DFT results

- sodium silver tantalum oxide NaAgTa$_2$O$_6$ in R3, at 2 GPa: GGA-PBE directional harmonic mean hole mass ⟨1/m$_h$*⟩⁻¹ 2.007 m_e
- barium tin oxide BaSnO$_3$ in Imma, Pnma symmetry before optimization: rigid-ion Morse (force field) volume per atom 14.0 A^3/atom; vs observed: BaSnO3 (Pm-3m): volume 13.87 Å³/atom (diffraction)
- ordered Ta$_{0.5}$Nb$_{0.5}$As in R$\bar{3}$m: r²SCAN formation energy -0.19 eV atom⁻¹
- ordered InP$_{0.25}$As$_{0.25}$Sb$_{0.5}$ in R3m, +3% shear deformation between [1$\bar{1}$00] and [0001]: PET-OMat-S (machine-learned potential) total energy per atom referenced to zero strain 1.726 meV per atom, tangential stress 0.572 GPa
- Sc$_2$Se$_2$Te, two-dimensional crystal, in-plane ε$_{xx}$ = ε$_{yy}$ = +1.2%: GGA-PBEsol electron effective mass m* 0.71 m_e
- platinum palladium nickel silicide PtPd$_3$Ni$_2$Si$_3$ in Amm2: MS2 density of electronic states g(E) within roughly 0.2 eV on either side of the Fermi level 0.207 states/eV per atom
- HfSSe in R3m, uniaxial [1$\bar{1}$00] strain of +1.2%: r²SCAN theoretical smallest valence-to-conduction band gap at the same k-point 1.273 eV
- Ti2SSe2Te in P3m1: rev-vdW-DF2 volume per atom 23.0 A^3/atom